Computed values

formula; space group; system; functional; result; measured
Sn(SO4)F2; P4/n; -; G0W0@r2SCAN; calculated QP gap at the G0W0 level 8.58 eV; -
Na4SnSe4(110); P-42_1c; -; r2SCAN+rVV10; E_vac − E_VBM 4.94 eV; -
Ca2Rh2Al; Immm; -; r²SCAN; average volume per atom 20.4 Å^3/atom; -
Sr9Bi2Te6; P-3m1; -; r2SCAN+rVV10; bulk modulus K 32 GPa; -
SrCaCuSF3; P4/nmm; -; HSE; "calculated lowest direct bandgap 2.82 eV; calculated Eg (with SOC) 2.80 eV"; -
Mn2As; F-43m; -; r²SCAN; "ρ 6.34 g/cm³; decomposition energy (negative if stable) 116 meV atom⁻¹; E_coh per atom 3.36 eV/atom; density of states at the Fermi level 0.48 per eV per atom"; -
Cs2ScCuP2; P-4m2; -; r2SCAN+rVV10; "ρ 4.47 g/cm³; decomposition energy (negative if stable) 45 meV atom⁻¹; E_coh per atom 3.64 eV/atom"; -
BaCd4Al12Se9S12; Cmm2; -; r2SCAN+rVV10; "ρ 3.66 g/cm³; E_coh per atom 4.10 eV/atom"; -
Th3Te; P4/nmm; -; r²SCAN; "ρ 10.51 g/cm³; decomposition energy (negative if stable) 115 meV atom⁻¹; E_coh per atom 5.53 eV/atom; density of states at the Fermi level 1.20 per eV per atom"; -
Ni2SnO4; Fd-3m; -; r2SCAN+U+rVV10; E_form -1.48 eV/atom; -
GdAg24AlRh6F48; P-1; -; r2SCANh; calculated energy gap 2.31 eV; -
YSc8GaS10; P-1; He interstitial; r²SCAN; "binding energy of a single interstitial He atom -0.37 eV; change in cell volume induced by one extra helium atom 3.9 Å³; change in total magnetic moment of the cell on adding one He atom 0.00 μB"; -
half-Heusler YAuSn; -; -; HSE; "calculated lowest direct bandgap 1.46 eV; calculated Eg (with SOC) 0.00 eV"; -
Ca2RhNbO6(010); P2_1/c; -; r²SCAN; surface energy 1.59 J/m²; -
CsCl-type CsI; -; -; HSE; calculated energy gap 4.96 eV; band gap = 6.4 eV
AgHf2Te4; Pm; -; r2SCAN+rVV10; "ρ 7.72 g/cm³; E_coh per atom 4.49 eV/atom; density of states at the Fermi level 0.401 per eV per atom"; -
Lu3Zr3Ni2; Amm2; -; r²SCAN; calculated energy gap 0.00 eV; -
Nb2O5; Pbam; -; rev-vdW-DF2; magnetic moment per atom 0.00 μB/atom; -
MgSnBi2; I-42d; (100) surface; r2SCAN+rVV10; surface energy 0.53 J/m²; -
HgZr(BO3)2; R-3; -; r²SCAN; "ρ 5.99 g/cm³; decomposition energy (negative if stable) 32 meV atom⁻¹; E_coh per atom 6.03 eV/atom"; -
NiTe2; P63/mmc; -; r²SCAN; average volume per atom 24.3 Å^3/atom; NiTe2 (P-3m1): volume = 22.94 Å³/atom (diffraction)
Dy4Mg7Ge6; C2/m; (100) surface; r²SCAN; surface energy 0.89 J/m²; -
CsRb2CaH5; Immm; -; r2SCAN+rVV10; average volume per atom 23.0 Å^3/atom; -
CaYMgTaO6; Pc; -; HSE; calculated lowest direct bandgap 6.11 eV; -